Simulation summary

Compound & Symmetry & Case & experimental value & Method & Remark & Result \\
\hline
Nb4Co3 & No. 191 & - & - & DFT-PBEsol & - & B_0 226 GPa \\
Pd2Ni2Al & No. 139 & - & - & DFT-r2SCAN & - & ρ 9.210 g/cm^3; mean distance to the closest neighbouring atom 2.489 Å; unit cell dimension a 2.955 Å; c lattice constant 14.75 Å; ⟨d_NN⟩ (Ni site, 12-fold coordination) 2.640 Å \\
MgCo6GaC2 & No. 225 & uniaxial strain ε = -1.5% along [111] & - & DFT-PBEsol & - & electronic density of states near the Fermi level (within about 0.2 eV) 0.725 states/eV per atom; spin polarisation near the Fermi level -27.64 %; maximum site-projected spin moment 0.170 Bohr magnetons; strain energy 1.904 meV atom⁻¹; σ (uniaxial, tension positive) -3.938 GPa \\
In2Ga2NAs3 & No. 156 & - & - & v2-sregTM & - & electronic density of states near the Fermi level (within about 0.2 eV) 0.133 states/eV per atom \\
VFe5S8 & No. 6 & -2.4% (001) biaxial strain, out-of-plane dimension fixed & - & DFT-r2SCAN & - & calculated bandgap energy 0.00 eV \\
Ge2SSe & No. 31 & +1.6% (010) biaxial strain, out-of-plane dimension fixed & - & rev-vdW-DF2 & doubtful & effective mass of electrons 0.47 m_e \\
HfPdFeGa & No. 119 & [001], [110] shear strain component = +1.2% & - & DFT-PBEsol & - & electronic density of states near the Fermi level (within about 0.4 eV) 0.586 states/eV per atom; maximum site-projected spin moment 1.370 Bohr magnetons; strain energy 0.504 meV atom⁻¹; shear stress component 0.910 GPa \\
Cu2HgTiS4 & No. 121 & uniaxial strain ε = +1.5% along [100] & - & PBE0 & - & calculated min. direct gap 2.161 eV \\
CrN & P63mc & - & - & TPSS & - & electronic density of states near the Fermi level (within about 0.4 eV) 0.623 states/eV per atom \\
α-TiAu & - & uniaxial strain ε = +0.8% along [001] & unstrained TiAu (Pm-3m): volume = 17.23 Å³/atom (diffraction) & r2SCAN-L & - & cell volume per atom 17.1 Å3/atom \\
Zn3CdGa2N2O4 & P1 & -1.5% uniaxial strain along [100] & - & DFT-r2SCAN & - & cell volume per atom 12.3 Å3/atom \\
RuCrIr6 & No. 123 & - & - & DFT-PBEsol & not the ground state & net spin moment 0.00 Bohr magnetons per atom \\